Calculated properties

Calculations on FeCoBe8AlSi in R3m with DFT (r2SCAN) yield a volume of 8.4 Å³/atom.
Calculations on KMgAlP2 in P3m1 (temperature: 300) with DFT (r2SCAN) yield a lattice thermal conductivity in its best direction at 300 K by the Boltzmann equation in r2SCAN of 7.64 W/(m K), a mean lattice thermal conductivity with one isotope of each element at 300 K by the Boltzmann equation in r2SCAN of 6.01 W/(m K), a share of the heat-carrying phonons' scattering that is by four-phonon collisions at 300 K by the Boltzmann equation in r2SCAN of 8.9 %, a free path beyond which half of the heat is carried at 300 K by the Boltzmann equation in r2SCAN of 21.4 nm, a lattice thermal conductivity along a at 300 K by the Boltzmann equation in r2SCAN of 7.64 W/(m K) and a lattice thermal conductivity along b at 300 K by the Boltzmann equation in r2SCAN of 7.64 W/(m K).
Calculations on a phosphorus trifluoride(001) slab in Pnma with r2SCAN+rVV10 yield an ionization energy of 7.66 eV.
With r2SCAN+rVV10, we obtain for Ga7Te10 in R32 a volume of 31.4 Å³/atom. In the lab, it shows a volume of 31.10 Å³/atom (diffraction).